Simulation summary

Task: estimate the PET-MAD-S 1.6 (machine-learned potential) result for hexagonal cadmium selenide.
Answer: V/N 28.8 A^3/atom
When it is measured, the volume is 28.05 Å³/atom (diffraction).

Task: estimate the DFT-PBEsol result for rhombohedral aluminum carbide (at 15 GPa).
Answer: V/N 10.6 A^3/atom
In the lab, Al4C3 (R-3m) at ambient pressure shows a volume of 11.42 Å³/atom (diffraction).

Q: What does DFT-PBE give for δ-Al3Ni2?
A: The V/N is 13.9 A^3/atom.

Q: What does DFT-PBEsol give for rock salt titanium carbide (-1.5% uniaxial strain along [111])?
A: The V/N is 9.8 A^3/atom.
As measured, unstrained TiC (Fm-3m) has a volume of 10.13 Å³/atom (diffraction).

Q: What does DFT (LDA) give for LaSn2Pb (space group #123)?
A: The V/N is 26.6 A^3/atom.

Task: estimate the vdW-DF-cx result for Li2RhGa (space group #216).
Answer: V/N 13.4 A^3/atom
Measurements on it find a volume of 13.72 Å³/atom (diffraction).

Task: estimate the DFT-PBEsol result for half-Heusler TaCoSn (space group #216).
Answer: V/N 17.0 A^3/atom

Task: estimate the PET-OMat-S (machine-learned potential) result for HfPtSi (space group #216) (+1.2% biaxial strain in the (001) plane).
Answer: V/N 19.1 A^3/atom
In experiments on unstrained HfPtSi (Pnma), the volume is 15.91 Å³/atom (diffraction).

Task: estimate the DFT-PBEsol result for rock salt cesium fluoride (space group #225) (at 1 GPa).
Answer: V/N 25.5 A^3/atom
In the lab, CsF (Fm-3m) at ambient pressure shows a volume of 27.11 Å³/atom (diffraction).

Q: What does PET-OMAD-S (machine-learned potential) give for Sn4TeSe3 (space group #221)?
A: The V/N is 27.7 A^3/atom.

Task: estimate the WC result for galena (lead sulfide).
Answer: V/N 25.8 A^3/atom
When PbS (Fm-3m) is measured, the volume is 26.15 Å³/atom (diffraction).

Q: What does DFT-PBE give for LuNi2 Laves phase (space group Fd-3m)?
A: The V/N is 14.9 A^3/atom.
Experiment gives LuNi2 (Fd-3m) a volume of 14.69 Å³/atom (diffraction).